First-principles data

Q: What does PBE+D3 give for spinel CdFe2O4?
A: The a is 8.729 Å.
When CdFe2O4 (Fd-3m) is measured, a = 8.69 Å (cF56).

Task: estimate the vdW-DF2 result for Ca2N in R-3m.
Answer: a 3.640 Å and cell parameter along the c axis 19.162 Å
In the lab, it shows a = 3.624, c = 19.1 Å (powder diffraction).

Task: estimate the r²SCAN result for CeB6 in Pm-3m.
Answer: a 4.127 Å
As measured, it has a = 4.143 Å (338 K, diffraction).

Task: estimate the rVV10 result for BeTe in F-43m.
Answer: a 5.699 Å
Experiment gives BeTe (F-43m) a = 5.61 Å (sphalerite).

Q: What does HSE06 give for Zr2InC MAX phase in P63/mmc?
A: The a is 3.349 Å and the cell parameter along the c axis is 15.029 Å.
As measured, Zr2InC (P63/mmc) has a = 3.349 Å (powder, X-ray diffraction).

Task: estimate the PBE+D3 result for cubic GeTe in Fm-3m.
Answer: a 5.924 Å
In experiments on GeTe (Fm-3m), a = 6.01 Å (β, rock-salt, high-temperature phase, stable above 630-700 K).

Task: estimate the revTPSS result for Hf2Au in I4/mmm.
Answer: a 3.210 Å and cell parameter along the c axis 11.560 Å
In the lab, Hf2Au (I4/mmm) shows a = 3.231, c = 11.606 Å (C11b).

Q: What does rVV10 give for Zn2Mo3O8 in P63mc?
A: The a is 5.855 Å and the cell parameter along the c axis is 10.026 Å.
As measured, Zn2Mo3O8 (P63mc) has a = 5.759, c = 9.903 Å (diffraction).

Task: estimate the LDA result for AgBiP2S6 in P-1.
Answer: a 6.265 Å, unit cell dimension b 7.043 Å, cell parameter along the c axis 9.447 Å, unit-cell parameter α 92.23 °, crystallographic angle β 91.32 ° and lattice angle γ 96.12 °
Experimentally, AgBiP2S6 (P-1) has a = 6.383, b = 7.144, c = 9.537 Å (single crystal, 298 K, single-crystal X-ray diffraction, on the paper's own axes).

Q: What does rVV10 give for gamma-Ni31Si12?
A: The a is 6.701 Å and the cell parameter along the c axis is 12.350 Å.
Experimentally, it has a = 6.667, c = 12.277 Å (γ, Ni31Si12 type).

Task: estimate the MS2 result for CaCl2-type CaBr2 in Pnnm.
Answer: a 6.596 Å, unit cell dimension b 6.925 Å and cell parameter along the c axis 4.352 Å
In experiments on it, a = 6.584, b = 6.871, c = 4.342 Å (diffraction, on the paper's own axes).

Task: estimate the PBE+D3 result for ZrSeS in P3m1.
Answer: a 3.686 Å and cell parameter along the c axis 5.886 Å